| Compound | Space group | measured | Method | Remark | K_0 [GPa] |
|---|---|---|---|---|---|
| tetragonal Ru4CoAl5 | P4/mmm | - | DFT (PBEsol) | - | 213 |
| delafossite CuGaO2 | R-3m | bulk modulus 202 GPa (delafossite, powder) | PET-OMAD-S (machine-learned potential) | - | 162 |
| hexagonal Mo3AsP2 | P-6m2 | - | DFT (PBEsol) | - | 225 |
| cubic SrPd7 | Fm-3m | - | HSE12 | - | 123 |
| cubic HfSeTe | F-43m | - | PET-OMAD-S (machine-learned potential) | - | 36 |
| trigonal MgYIr2Ga2 | P-3m1 | - | DFT (PBEsol) | - | 119 |
| monoclinic Al2ScPd2 | C2/m | - | PET-MAD-S 1.6 (machine-learned potential) | - | 101 |
| orthorhombic TiMoNi | Fmmm | - | SevenNet-l3i5 (machine-learned potential) | doubtful: it relaxed to a cell whose proportions differ from the given one's by over 8% | 183 |
| CoGe2 | Fm-3m | - | DFT (r2SCAN) | - | 138 |
| rhombohedral Sc3Ga2Al2N7 | R-3m | - | PET-OMat-S (machine-learned potential) | - | 211 |
| YNi3Cu2 | P6/mmm | - | MACE-MPA-0 (machine-learned potential) | - | 124 |
| orthorhombic IrSi2 | Pnnm | - | DFT (PBEsol) | - | 185 |
| monoclinic SrMg4SO4 | C2/m | - | DFT (PBEsol) | - | 92 |
| tetragonal Sr2BaIn | P4mm | - | DFT (PBEsol) | - | 17 |
| rhombohedral FrRb2Ag3Bi2 | R-3m | - | PET-MAD-S 1.6 (machine-learned potential) | - | 17 |
| YIrGa5 | P4/mmm | - | DFT (PBEsol) | - | 102 |